Lattice constant a: calculated and measured

### Ni20Al3B6 (Fm-3m)
| source | value | notes |
|---|---|---|
| DFT (PBE) | 10.46 Å | calculated |
| experiment | 10.48 Å | τ, cF116 |

### ZrSiTe (P4/nmm)
| source | value | notes |
|---|---|---|
| PBE+D3(BJ) | 3.692 Å | calculated |
| DFT (PBEsol) | 3.698 Å | calculated |
| DFT (PBE) | 3.691 Å | calculated |
| experiment | 3.7 Å | - |

### Heusler ScCo2Sn
| source | value | notes |
|---|---|---|
| DFT (PBEsol) | 6.119 Å | calculated |
| r2SCAN meta-GGA | 6.179 Å | calculated |
| experiment | 6.19 Å | 298 K |
| experiment | 6.188 Å | diffraction |

### pyrite-type PtSb2 (Pa-3)
| source | value | notes |
|---|---|---|
| HSE06 hybrid DFT | 6.456 Å | calculated |
| DFT (PBEsol) | 6.459 Å | calculated |
| PBE0 | 6.461 Å | calculated |
| experiment | 6.43 Å | powder X-ray diffraction with silicon standard |
| experiment | 6.44 Å | - |
| experiment | 6.428 Å | - |
| experiment | 6.442 Å | diffraction |

### Na2Gd2Ti3O10 (I4/mmm)
| source | value | notes |
|---|---|---|
| PBE+U | 3.831 Å | calculated |
| experiment | 3.787 Å | powder XRD |

### defect chalcopyrite CdIn2Te4 (I-4)
| source | value | notes |
|---|---|---|
| PBE0 | 6.367 Å | calculated |
| r2SCAN meta-GGA | 6.361 Å | calculated |
| DFT-LDA | 6.152 Å | calculated |
| experiment | 6.205 Å | defect chalcopyrite, 298 K |
| experiment | 6.192 Å | tetragonal |
| experiment | 6.19 Å | - |

### face-centered cubic Li
| source | value | notes |
|---|---|---|
| DFT (PBE) | 4.326 Å | calculated |
| DFT (PBEsol) | 4.32 Å | calculated |
| r2SCAN meta-GGA | 4.381 Å | calculated |
| experiment | 4.404 Å | fcc, 78 K |
| experiment | 4.388 Å | γ, fcc, cold-worked, below -201 C |
| experiment | 4.379 Å | fcc, 79 K |

### Y2BiO2 (I4/mmm)
| source | value | notes |
|---|---|---|
| DFT (PBEsol) | 3.836 Å | calculated |
| DFT (PBE) | 3.888 Å | calculated |
| r2SCAN meta-GGA | 3.869 Å | calculated |
| experiment | 3.873 Å | ThCr2Si2 type, polycrystal, reduced with Y, 75 mol% purity, powder XRD Rietveld |
| experiment | 3.872 Å | ThCr2Si2 type, polycrystal, nominal O content x = 1.2, reductive, powder XRD Rietveld |